(111) L12 Ag₃Mg surface (space group Pm3̄m), 7.2 Å thick film by EAM (force field) -> surface energy per unit area 0.76 J/m²
Mg₂Zn₄S₃Te₃ (space group P3m1), point defect S_Te⁰ (site 2 of 3), calculated in a cell of 36 atoms by DFT (PBEsol) -> mean radial shift ⟨Δr⟩ of the defect's first neighbours (negative if inward) -0.236 Å, largest displacement of a host atom 0.324 Å
W2S3Se (space group Cm), sheet, 1 layer by r2SCAN+rVV10 -> calculated band gap 1.96 eV
PtPdZn2 (space group Cmcm) by DFT (PBEsol) -> E_f -0.58 eV per atom
(101̄0) V₂WC₃ surface (space group P6̄2c), 4.3 Å thick film by DFT (PBEsol) -> surface energy per unit area 3.39 J/m²
Pd (space group Fm-3m), (111) surface, 17.9 Å film by WC -> work function 5.34 eV; vs expt.: work function 5.55 eV ((111) face)
HfZr2N3 (space group P-3m1), (10-10) surface, 8.4 Å film by r2SCAN meta-GGA -> work function 3.75 eV
Al3GaTe3Se (space group Immm) by LAK -> density of states within about 0.4 eV of the Fermi energy 0.348 states/eV per atom
Ru3Rh (space group Pm-3m) by DFT (PBEsol) -> volume 13.4 Å³ per atom
GaAl₃As₄ (space group P3̄m1), point defect Cd_Al (site 2 of 2), 1/12 substitution by r2SCAN meta-GGA (remark: doubtful: it includes the strain energy of another functional's geometry) -> substitutional energy 1.07 eV
(001) WMo₂ surface (space group Fmmm), 6.7 Å thick film by optB86b-vdW (remark: doubtful: it includes the strain energy of another functional's geometry) -> surface energy per unit area 3.28 J/m²
yttrium scandate (YScO₃) (space group P2₁/m), (010) slab, 3.7 Å thick film by HSE06 hybrid DFT -> calculated band gap 4.75 eV; vs expt.: YScO3 (amorphous): band gap 6.0 eV (film)
β-HgS (space group F-43m), (110) surface, 10.4 Å film by PW91 -> electron affinity (EA) 5.03 eV
(112̄0) InGa₂AlAs₄ surface (space group R3m), 6.2 Å thick film by DFT (PBE) -> surface energy per unit area 0.57 J/m²
In2GaAs3 (space group P3m1), P substituting for As (site 2 of 6), 1 in 18 by DFT (PBEsol) -> substitutional energy -0.06 eV
(112̄0) PbCdTe₂ surface (space group R3̄m), 6.7 Å thick film by DFT (PBE) -> electron affinity (EA) 4.52 eV
ScIn₂GaN₄ (space group P3m1) by PBE0 -> calculated largest Eg near the Fermi energy 2.721 eV, calculated HOMO-LUMO gap 2.721 eV
Hf3S2Se2Te2 (space group C2/m), sheet, 1 layer by rev-vdW-DF2 (remark: doubtful: it includes the strain energy of another functional's geometry) -> E_f -1.21 eV per atom
boron phosphide (BP), 2D sheet by DFT (PBE) -> electron affinity (EA) 4.23 eV
3R-NbS2 (space group R3m), sheet, 3 layers by PBE+D3(BJ) -> work function 6.09 eV
PdTiMoSe₆ (space group Cm), 2D sheet, 1 layer thick by PBE+D3(BJ) (remark: doubtful) -> density of states within about 0.2 eV of the Fermi energy 0.177 states/eV per atom
potassium tetrachloropalladate (K₂PdCl₄) (space group P4/mmm), point defect Na_K, 1/8 substitution by DFT (PBEsol) (remark: doubtful: it includes the strain energy of another functional's geometry) -> substitutional energy 0.63 eV
zinc-blende gallium bismuthide, point defect In_Ga, 1/16 substitution by DFT (PBE) (remark: doubtful: it includes the strain energy of another functional's geometry) -> substitutional energy 0.03 eV
Al₄AsP₃ (space group Cm) by PET-OMat-S (machine-learned potential) -> Hill shear modulus 44.52 GPa, modulus of elasticity (Hill average) 112.2 GPa, ω_max(Γ) of the simulation cell 418.6 cm^-1, ΔH_mix relative to AlAs (P63mc) and AlP (P63mc) 5.438 meV/atom, isotropic Poisson ratio (VRH) 0.260, Vickers hardness (empirical model) 6.722 GPa